La2Ir3AgGa4 [P-4m2] by r²SCAN => atomic volume 19.4 Å^3/atom
LiAt·H2O [Pmma] by r2SCAN+rVV10 => hole density-of-states effective mass 1.9 m_0, valence band effective density of states N$_v$ at 300 K 6.7e+19 cm^-3, energy offset between the first and second valence bands 0.00 eV
magnesium manganese oxide (Mg$_2$Mn$_3$O$_8$) [Pmn2$_1$, No. 31] by HSE => calculated smallest direct gap 3.54 eV
Cs2Cu2US4 [C2/m] by r2SCAN+rVV10 => number of electrons in occupied 5p states per Cs atom 5.9, centre of gravity of the occupied Cs 5p states with respect to the top of the valence band -9.70 eV, number of electrons in occupied 3d states per Cu atom 9.7, centre of gravity of the occupied Cu 3d states with respect to the top of the valence band -2.54 eV, number of electrons in occupied 6d states per U atom 2.5, number of electrons in occupied 5f states per U atom 2.9
Y$_3$Mg$_3$PdCuZn [P$\bar{6}$, No. 174] by r²SCAN => atomic volume 21.9 Å^3/atom
Cs2H2P2O7 [C2/c] by r²SCAN => number of electrons in occupied 5p states per Cs atom 6.0, centre of gravity of the occupied Cs 5p states with respect to the top of the valence band -5.81 eV, number of electrons in occupied 1s states per H atom 0.4, centre of gravity of the occupied H 1s states with respect to the top of the valence band -7.30 eV, number of electrons in occupied 3p states per P atom 1.1, centre of gravity of the occupied P 3p states with respect to the top of the valence band -4.96 eV
intermetallic MgPd$_2$CuGa$_2$ [P$\bar{3}$m1, No. 164] by r²SCAN => imaginary part of the interband dielectric function at 3 eV 8.8, imaginary part of the interband dielectric function at 5 eV 6.7
intermetallic Ba$_4$IrIn [C2/c, No. 15] by r²SCAN => ρ × λ (worst axis) 74.5 ×10⁻¹⁶ Ω m², spin polarisation of the current 18 %
Ba4AgGa [P4/mmm] by r2SCAN+rVV10 => Ba 5d PDOS at E$_F$ (states/eV/Ba atom) 0.68, Ag 4d PDOS at E$_F$ (states/eV/Ag atom) 0.029, Ga 4s PDOS at E$_F$ (states/eV/Ga atom) 0.051, Ga 4p PDOS at E$_F$ (states/eV/Ga atom) 0.72
Nb2Se3 [P3m1] by r2SCAN+rVV10 => atomic volume 20.3 Å^3/atom [measured: Nb2Se3 (P21/m): volume 20.02 Å³/atom (diffraction)]
Mg14FeSn [P-6m2] by r²SCAN => formation energy per atom 0.05 eV atom⁻¹
vanadium iron germanide (VFe$_6$Ge) [P4/mmm, No. 123] by r²SCAN => average V Bader charge 0.92 e, average Fe Bader charge -0.08 e, average Ge Bader charge -0.41 e
sodium strontium cerium fluoride (Na$_2$SrCeF$_8$) [I$\bar{4}$m2, No. 119] by r²SCAN => E$_{CB2}$ − E$_{CB1}$ 0.00 eV, effective mass (holes) 4.4 m_0, hole density-of-states effective mass 4.3 m_0, valence band effective density of states N$_v$ at 300 K 2.3e+20 cm^-3, energy offset between the first and second valence bands 0.04 eV
Sr$_6$PS$_2$Br$_3$ [C2/m, No. 12] by r2SCAN+rVV10 => calculated VBM–CBM gap 0.00 eV
intermetallic Mg$_3$Au$_4$In$_7$ [C2/m, No. 12] by r²SCAN => bare intraband plasma frequency ħω_p 5.92 eV, lowest principal unscreened plasma frequency 5.39 eV, position of the lowest plasmon resonance 11.14 eV, Q$_{LSP}$ (−ε′/ε″) at 633 nm 1.2, solar absorptance α$_s$ (opaque) 19 %, VLT (10 nm film) 16 %
Sr$_2$YCo$_2$GaO$_7$ [Ima2, No. 46] by r2SCAN+U => energy above the convex hull 27 meV atom⁻¹, calculated density 5.40 g/cc